First-principles data

- NbScSr<sub>2</sub>O<sub>6</sub> [#87]: r²SCAN magnetic moment 0.00 μB per atom
- Li<sub>2</sub>MgC<sub>2</sub>O<sub>6</sub> [#2]: HSE06 magnetic moment 0.00 μB per atom
- Au<sub>2</sub>CaNaSb<sub>2</sub> [#156]: r²SCAN+rVV10 magnetic moment 0.00 μB per atom
- TaCa<sub>2</sub>N<sub>3</sub> [#9]: PBE magnetic moment 0.00 μB per atom
- antiperovskite PtFe<sub>3</sub>N: r²SCAN magnetic moment 1.75 μB per atom; vs measured: saturation moment per atom 1.58 μB (fcc)
- Ac<sub>2</sub>O<sub>2</sub>Se [#11]: PBE magnetic moment 0.00 μB per atom
- rock salt ytterbium monosulfide [#225]: r²SCAN magnetic moment 0.00 μB per atom
- Ga2(HPO3)3 [Pm]: PBE magnetic moment 0.00 μB per atom
- Nb2GeC MAX phase [P63/mmc]: r²SCAN magnetic moment 0.00 μB per atom
- Cr<sub>2</sub>HfB<sub>2</sub> [#139]: r²SCAN magnetic moment 0.00 μB per atom
- CoFe<sub>2</sub>Si [#166]: r²SCAN magnetic moment 1.39 μB per atom; vs measured: CoFe2Si (F-43m): saturation moment per atom 1.22 μB (polycrystal, 5 K, SQUID magnetometry at 5 T)
- MnSrSi [#129]: PBE magnetic moment 0.00 μB per atom
- Zr<sub>5</sub>GaO<sub>8</sub> [#115]: PBE magnetic moment 0.00 μB per atom
- Fe<sub>2</sub>KRbO<sub>4</sub> [#82]: r²SCAN magnetic moment 0.00 μB per atom
- DyRu3B2 [#191]: PBE (remark: 4f moments left out) magnetic moment 0.00 μB per atom
- NaBO2 [Pa-3]: PBE magnetic moment 0.00 μB per atom